Simulation summary

As1 F1 Se1 (P21) by HSE06+D3(BJ) => energy of formation -0.93 eV per atom
ordered Zn0.375Cd0.625Se0.5Te0.5 (Cm) by GGA-PBEsol => onset of strong absorption (10 per μm) 2.290 eV, reflectance at 589 nm 28.84 %, refractive index at 589 nm 3.285, extinction coefficient at 589 nm 0.323, refractive index at 193 nm 1.529, extinction coefficient at 193 nm 2.173
Au1 Cu1 In2 Pd6 (P-1), (001) plane strained biaxially by -1.6% by HSEsol+SOC => density of states within about 0.4 eV of the Fermi level 0.275 states/eV per atom
CdHfF6 (R-3), on the lattice of CoHfF6 by GGA-PBEsol => mean distance to the nearest neighbour 2.017 Å, mean distance from the Cd site to its 6 nearest neighbours 2.209 Å
C4 Mo1 Si3 (Amm2), under 6 GPa by M06-SX => theoretical band gap 0.00 eV
Fe2 Pd7 (P-62m) by GGA-PBEsol => net moment 0.95 μB per atom
Mg1 O6 Sr1 Ta1 Y1 (F-43m), fixed BaMgYTaO6 cell by rMS-RPBEl => theoretical smallest direct gap 3.381 eV
Ni1 W2 (I4/mcm) by r²SCAN+rVV10 => density of states within about 0.2 eV of the Fermi level 0.973 states/eV per atom
Hf1 O6 Ti1 Zr1 (P3m1) by HSEsol => theoretical band gap 3.40 eV
Ta4W2Mo3 (P-3m1) by EAM (force field) => volume 16.7 Å³ per atom
O4 Pd1 Tc1 (P21/c), (001) plane strained biaxially by +3% by r²SCAN (remark: doubtful: two programs disagree under PBEsol) => energy relative to the unstrained cell 13.58 meV/atom
O8 Sb2 Sr1 Ti1 (C2/c) by GGA-PBEsol (remark: doubtful) => hole mass (harmonic mean over directions) 4.726 m_e
cubic BaFeO3 (Pm-3m), -1.2% uniaxial strain along [001] by r²SCAN => density 6.569 g/cm³, mean distance to the nearest neighbour 2.125 Å, shortest distance from O to its first shell of neighbours 1.947 Å, longest distance from O to its first shell of neighbours 1.978 Å, mean transverse strain 0.399 % [measured: unstrained BaFeO3 (perovskite type): density = 6.303 g/cm³ (X-ray cell volume)]
Al2 Ir1 Mn2 Pt1 Ru2 (P-4m2), fixed Mn2IrCo2PtAl2 cell by HSE => density of states within about 0.2 eV of the Fermi level 0.503 states/eV per atom, spin polarisation near the Fermi level 68.69 %, largest spin moment on one atom 3.986 μB
As1 Bi1 Sb2 Sc4 (P2/m) by r²SCAN => volume 24.7 Å³ per atom
Au1 Pt5 (P-62m), fixed Pt5Cu cell by GGA-PBEsol => elastic constant C33 507.4 GPa, elastic constant C44 48.96 GPa, Poisson's ratio (Hill average) 0.407, longitudinal speed of sound in a polycrystal 4.455 km/s, transverse speed of sound in a polycrystal 1.767 km/s, elastic Debye temperature 243.9 K
MgRh4Al3 (Cmmm), +1.5% biaxial strain in the (001) plane, other dimensions held by r²SCAN => mean distance to the nearest neighbour 2.601 Å, shortest distance from Rh to its first shell of neighbours 2.585 Å, longest distance from Rh to its first shell of neighbours 3.155 Å
Au1 Sn1 (Pm-3m) by r²SCAN => theoretical band gap 0.00 eV [measured: Au1 Sn1 (B8_1, P63/mmc): band gap = 0 eV (a metal, no gap)]
Cu5 Ni4 (I4/mmm) by GGA-PBEsol => energy of formation 0.03 eV per atom
ordered Cs0.5Rb0.5PbBr3 (P4/mmm) by revTPSS => mean electron mass 0.22 electron masses
Br1 Sb1 Se1 (P63mc) by r²SCAN+D4 => energy of formation -0.54 eV per atom
ordered Hg0.4Mg0.6S0.2Se0.8 (R3m) by r²SCAN => volume 26.8 Å³ per atom
Nb2 O5 (Pmma), (001) plane strained biaxially by -2% by r²SCAN => mean electron mass 0.56 electron masses [measured: Nb2 O5 (α): electron mass = 4 m_e (oxygen-deficient, n-type, Seebeck effect)]
Al2 Cu1 (I41/amd) by r²SCAN-L => volume 14.8 Å³ per atom [measured: Al2 Cu1 (I4/mcm): volume = 14.96 Å³/atom (diffraction)]
Pb1 Si5 (Fmm2), under 1 GPa by GGA-PBEsol => volume 23.7 Å³ per atom
Co1 Fe3 Ni6 Pd2 (P4mm), (110) plane strained biaxially by +1% by GGA-PBEsol => density of states within about 0.4 eV of the Fermi level 0.852 states/eV per atom, spin polarisation near the Fermi level -57.33 %, largest spin moment on one atom 2.993 μB, energy relative to the unstrained cell 3.091 meV/atom, mean in-plane stress, positive in tension 4.260 GPa
Mo3 Nb3 W2 (Immm), (001) plane strained biaxially by +2% by r²SCAN => volume 16.8 Å³ per atom
As4 In7 Sb3 (R3) by HSE => theoretical band gap 0.30 eV
Hf4MnFe3 (P4/mmm), at 4 GPa by GGA-PBEsol => theoretical band gap 0.00 eV
gamma-TiAl (P4/mmm), +0.75% uniaxial strain along [110] by GGA-PBEsol => lowest optical phonon at the zone centre (negative if imaginary) 268.4 cm⁻¹
TiNb2Al (P42/mmc) by PBEsol+DMFT => theoretical band gap 0.00 eV
Au2 Cu1 In1 (Pmmn) by GGA-PBEsol => theoretical band gap 0.00 eV